Simulation summary

According to r²SCAN+rVV10, from the Fermi surface, GaIr2Lu2 (Immm, #71) has a mean intraband plasma frequency of 3.97 eV.
According to G0W0 from r²SCAN, ordered Sr0.5Ca0.5Al2Se4 (P422, #89) has a computed G0W0 band gap to which the spectrum is shifted of 4.71 eV and a computed QP gap at the G0W0 level of 4.71 eV.
At the r2SCAN level, Sr2NiN2 (I4/mmm) shows a computed direct gap Eg^dir of 1.34 eV.
According to BEEF-vdW, MoTi (I4/mmm, #139) has a magnetic moment of 0.0 Bohr magnetons per atom.
According to r²SCAN+rVV10, GaSnO4B (Pmc21, #26) has a D_calc of 5.18 g/cc and a cohesive energy per atom of 5.57 eV/atom.
According to r2SCAN, niobium indium carbide MAX phase (P63/mmc, #194) has an intrinsic resistivity at 300 K of 24 μΩ·cm.
According to r2SCAN, ordered InSe0.5S0.5 (C2/c, #15) has a r2SCAN electronic dielectric constant of 11.23.
According to r2SCAN, Rb2Au3Tl (Pmma) has a mean atomic volume of 30 Å³ per atom. As measured, Rb2Au3Tl (Pmma) has a volume of 28.76 Å³/atom (293 K, diffraction).